Calculated properties

r2SCAN+rVV10 gives Ti(CO3)2 (space group P21/c, #14) a volumetric mass density of 2.87 g/cm^3, an E_compound − E_competing phases of 41 meV/atom and a cohesive energy E_c of 6.17 eV/atom.
r2SCAN gives a (0 0 1)-oriented Y2Ir2Ga surface (space group Immm, #71) a vacuum work function of 2.59 eV.
r2SCAN+U predicts that Cd2CoTeO6 (space group P21/c, #14) has a shear modulus of 59 GPa and an elastic modulus (E) of 158 GPa.
optB86b-vdW predicts that DyH2I (space group R-3m, #166) has an enthalpy of formation of -0.96 eV/atom.
the study of a defect (r2SCAN, against HSE06's band edges, with one trapped carrier's self-interaction removed) gives Tl on Ca's site in CaZnOS (space group P63mc) a defect formation energy at mid-gap under the most favorable growth conditions of 1.28 eV.
LDA gives the (110) surface of Mo3Al2C (space group P4132) a vacuum work function of 4.53 eV.
r2SCAN predicts that In3Se2S2 (space group C2/m, #12) has a volumetric mass density of 5.35 g/cm^3, an E_compound − E_competing phases of 45 meV/atom and a cohesive energy E_c of 3.27 eV/atom.
r2SCAN+rVV10 gives CsCl-type LaZn (space group Pm-3m) an enthalpy of formation of -0.32 eV/atom. In the lab, LaZn (Pm-3m) shows a formation enthalpy of -60 kJ/mol (give or take 0.053, at 298 K, by solution calorimetry in tin).
r2SCAN+rVV10 gives Sr2Ga (space group C2/m, #12) an enthalpy of formation of -0.34 eV/atom.
r2SCAN gives LaAu4Ge2 (space group Cmmm, #65) a volumetric mass density of 12.67 g/cm^3, an E_compound − E_competing phases of 13 meV/atom, a cohesive energy E_c of 4.09 eV/atom and an electronic DOS g(E_F) of 0.29 per eV per atom.
r2SCAN+rVV10 predicts that K4ZrTe4 (space group P42/nmc, #137) has a volumetric mass density of 3.38 g/cm^3, an E_compound − E_competing phases of -6 meV/atom and a cohesive energy E_c of 3.41 eV/atom.
DD-r2SCANH with spin-orbit coupling predicts that Ba3Lu4O9 (space group R3, #146) has an offset of the lowest direct gap above the band gap computed with DD-r²SCANH of 0.00 eV.
r2SCAN gives Ag2BeSnTe4 (space group I-4, #82) a volumetric mass density of 5.84 g/cm^3, an E_compound − E_competing phases of -4 meV/atom and a cohesive energy E_c of 2.97 eV/atom.
r2SCANh gives Zn7Sn(O2)8 (space group R-3, #148) a net magnetization of 0.00 Bohr magnetons per atom.
r2SCAN predicts that Zr3TiCu2 (space group Fd-3m, #227) has a shear modulus of 34 GPa and an elastic modulus (E) of 93 GPa.
r2SCAN+rVV10 predicts that BiScTe3 (space group P21/m, #11) has a V/N of 33.4 Å^3/atom.
RPBE predicts that CaCoPt2Si2 (space group Cmmm, #65) has a hydrogen adsorption energy calculated with the RPBE functional of -0.46 eV.
r2SCANh predicts that arsenopyrite-type RuSbTe has a net magnetization of 0.00 Bohr magnetons per atom.
r2SCAN+rVV10 predicts that Sc2TaN3 (space group Pnma) has a Wulff shape elongation of 1, a particle flatness (Wulff model) of 1.073, a weighted surface energy γ̄ (Wulff shape) of 1.79 J m-2, a ΔE_f (5 nm particle) of -1.796 eV/atom and a sphericity of the Wulff shape of 0.82.
r2SCAN gives DyNi2Si2 (space group I4/mmm) (remark: 4f levels left out) a calculated VBM–CBM gap of 0.00 eV.
r2SCAN predicts that Al28BC21 (space group R3, #146) has an enthalpy of formation of -0.15 eV/atom.
the study of doping limits (r2SCAN, against HSE06's band edges) gives CsNdZnTe3 (space group Cmcm, #63) a depth of the n-type pinning level below the bottom of the conduction band of 0.31 eV and a VBM-referenced Fermi energy at the hole-doping limit of -0.37 eV.
the study of a defect (r2SCAN+rVV10, against HSE06's band edges) gives a Pd_{i} center in trigonal Te (space group P3121, #152) a defect formation energy at mid-gap under the most favorable growth conditions of 1.35 eV and an interstitial E_f at E_F = E_g/2 (elemental chemical potential) of 0.31 eV.
HSE06+D3 gives Sc(NH3)Cl3 (space group P-1, #2) a K_HSE06 of 17 GPa, a G_HSE06 of 7 GPa and a modulus of elasticity (HSE06) of 18 GPa.